Simulation summary

crystal & space group & case & functional & remark & result & measured \\
\hline
Cl2FLu & No. 15 & P = 16 GPa & MS0 & - & theoretical smallest direct gap 5.525 eV & - \\
InN4Sc3 & No. 139 & P = 3 GPa & evGW@r2SCAN & - & theoretical smallest direct gap 2.050 eV & - \\
rhombohedral ZnIn2S4 & R3m & +1.5% biaxial strain in the (0001) plane & DD-RSH-CAM & - & theoretical smallest direct gap 1.487 eV & unstrained ZnIn2S4 (R3m): band gap = 2.99 eV (single crystal, 91 K, optical absorption) \\
wolframite-type gallium orthotantalate & - & uniaxial strain ∥ [100]: -1% & hybrid DFT (HSE06) & - & theoretical smallest direct gap 5.388 eV & - \\
full-Heusler AuBiSr2 & - & - & hybrid DFT (HSE06) & - & theoretical smallest direct gap 0.653 eV & - \\
InSbSe3 & No. 11 & - & HSE03 & - & theoretical smallest direct gap 1.372 eV & InSbSe3 (Pnma): band gap = 0.92 eV (optical measurement) \\
HP3-silicon(IV) sulfide & - & +1.6% (100) biaxial strain & DFT (r2SCAN) & - & theoretical smallest direct gap 3.718 eV & - \\
monoclinic copper germanium sulphide & - & uniaxial strain ∥ [001]: +1.6% & HLE16 & - & theoretical smallest direct gap 0.745 eV & unstrained Cu2GeS3 (Cc): band gap = 1.59 eV (exciton photoluminescence) \\
Cd8SeTe7 & No. 111 & at the lattice parameters of Hg8SeTe7 & PBEsol+D3(BJ) & - & theoretical smallest direct gap 0.554 eV & - \\
Al2As3In3P2 & No. 160 & -0.5% (0001) biaxial strain & hybrid DFT (HSE06) & - & theoretical smallest direct gap 1.241 eV; energy relative to the unstrained cell 0.582 meV/atom; mean in-plane stress, positive in tension -0.749 GPa & - \\
Sn2PtSe6 & P-31m & -0.75% biaxial strain in the (0001) plane & hybrid DFT (HSE06) & - & theoretical smallest direct gap 1.748 eV & - \\
AuO2Sc & No. 194 & +1% (0001) biaxial strain & GW (G₀W₀@PBE) & - & theoretical smallest direct gap 2.978 eV & - \\
GaLi2Te4Tl & No. 82 & - & hybrid DFT (HSE06) & - & theoretical smallest direct gap 1.750 eV; hole mass (harmonic mean over directions) 0.419 m_e & - \\
KO2Rh & No. 227 & - & DFT (r2SCAN) & - & theoretical smallest direct gap 1.808 eV & - \\
Ag2Ga2SeTe3 & No. 5 & - & HISS & - & theoretical smallest direct gap 1.668 eV; hole mass (harmonic mean over directions) 0.257 m_e & - \\
SSe3Sn5Te & No. 160 & uniaxial strain ∥ [0001]: +1.5% & DFT (r2SCAN) & - & theoretical smallest direct gap 0.316 eV & - \\
Hf3PtSe8 & No. 164 & +0.8% (0001) biaxial strain & HSEsol+SOC & - & theoretical smallest direct gap 1.544 eV & - \\
Br6CsIn2Rb & No. 8 & - & hybrid DFT (HSE06) & - & theoretical smallest direct gap 3.638 eV & - \\
Al4AsP3 & No. 121 & uniaxial strain ∥ [001]: -1.2% & HLE16 & - & theoretical smallest direct gap 2.658 eV & - \\
dimagnesium silicide & No. 225 & -1% (111) biaxial strain & TM & doubtful: the gap is so narrow that the bands may be crossed or inverted & theoretical smallest direct gap 2.035 eV & unstrained Mg2Si (Fm-3m): smallest direct gap = 2.17 eV \\
GeO8SnZn4 & No. 216 & - & DD-r2SCANH & - & theoretical smallest direct gap 3.785 eV & - \\
As3Ga2In4P3 & No. 156 & P = 3 GPa & r2SCAN50 & - & theoretical smallest direct gap 3.260 eV & - \\
CdPbSe2 & No. 160 & at the lattice parameters of HgCdSe2 & DFT (PBEsol) & - & theoretical smallest direct gap 1.072 eV & - \\
KLu2NbO6 & No. 12 & - & hybrid DFT (HSE06) & - & theoretical smallest direct gap 5.103 eV & - \\